Calculated properties

## Zn8SeTe7 (P3m1, #156), (10-10)-plane biaxial strain: -3%, cell clamped out of plane
Stillinger-Weber (force field) results
remark: without LO-TO splitting
highest Γ-point phonon frequency: 321 cm-1

## PbFCl-type SrFI
r²SCAN results
remark: without LO-TO splitting
highest Γ-point phonon frequency: 297 cm-1

## HfSn3O8 (Pm), on the lattice of HfTi3O8
PBEsol results
remark: without LO-TO splitting
highest Γ-point phonon frequency: 872 cm-1

## MnAlF5 (Immm, #71)
CHGNet 0.3.0 (machine-learned potential) results
remark: without LO-TO splitting
highest Γ-point phonon frequency: 564 cm-1

## CaMgTl2BrCl5 (P1, #1), 1 GPa
PBEsol results
remark: without LO-TO splitting
highest Γ-point phonon frequency: 305 cm-1

## WIn2SbO8 (Cmmm, #65)
PBEsol results
remark: without LO-TO splitting
highest Γ-point phonon frequency: 792 cm-1

## MgMoN2 (P63/mmc, #194)
PBEsol results
remark: without LO-TO splitting
highest Γ-point phonon frequency: 781 cm-1

## NaCaAs (F-43m, #216)
PBEsol results
remark: without LO-TO splitting
highest Γ-point phonon frequency: 193 cm-1

## Mo2SSeTe2 (R3m, #160), (0001) in-plane biaxial strain of -2.4%
rVV10 results
remark: without LO-TO splitting
highest Γ-point phonon frequency: 396 cm-1

## Cd3Hg2Te5 (I-4m2, #119)
PBEsol results
remark: without LO-TO splitting
highest Γ-point phonon frequency: 155 cm-1

## ScZrGa (P4/nmm, #129)
SevenNet-l3i5 (machine-learned potential) results
remark: doubtful: it relaxed to a cell whose proportions differ from the given one's by over 8%; without LO-TO splitting
highest Γ-point phonon frequency: 183 cm-1

## BaInGeH (P3m1, #156)
HISS results
remark: without LO-TO splitting
highest Γ-point phonon frequency: 1083 cm-1

## AgInTe2 (I-42d)
PBEsol results
remark: without LO-TO splitting
highest Γ-point phonon frequency: 165 cm-1
lab value: highest zone-centre phonon = 168 cm⁻¹ (far-infrared reflectivity)

## SiSSe (Ima2), at 4 GPa
rVV10 results
remark: without LO-TO splitting
highest Γ-point phonon frequency: 564 cm-1

## BaCdPt2Al (I-4m2)
HSEsol results
remark: without LO-TO splitting
highest Γ-point phonon frequency: 225 cm-1

## MgHg4Se3Te2 (R3m, #160)
r²SCAN results
remark: without LO-TO splitting
highest Γ-point phonon frequency: 243 cm-1

## LiBiCl6 (P312, #149)
HSE06 results
remark: without LO-TO splitting
highest Γ-point phonon frequency: 287 cm-1

## TiIrCo4 (F-43m, #216)
PBEsol results
remark: without LO-TO splitting
highest Γ-point phonon frequency: 409 cm-1

## Zr3C2N (P-3m1)
MACE-MPA-0 (machine-learned potential) results
remark: without LO-TO splitting
highest Γ-point phonon frequency: 591 cm-1

## Ta5Si (R-3m, #166)
SevenNet-0 (machine-learned potential) results
remark: doubtful: the cells may differ in a second way, such as a distortion that only some of them made, so their differences needn't come from the stated change; without LO-TO splitting
highest Γ-point phonon frequency: 461 cm-1

## ZnSnSb2 (I-42d), +2.4% biaxial strain in the (001) plane
LDA results
remark: without LO-TO splitting
highest Γ-point phonon frequency: 202 cm-1

## In2Ga2N3As (Pmm2, #25), (010) in-plane biaxial strain of +2.4%
PET-OMAD-S (machine-learned potential) results
remark: without LO-TO splitting
highest Γ-point phonon frequency: 542 cm-1

## Y2InAlS6 (R3)
MACE-MPA-0+D3(BJ) (machine-learned potential) results
remark: without LO-TO splitting
highest Γ-point phonon frequency: 330 cm-1

## CsCl-type CoAl
EAM (force field) results
remark: without LO-TO splitting
highest Γ-point phonon frequency: 293 cm-1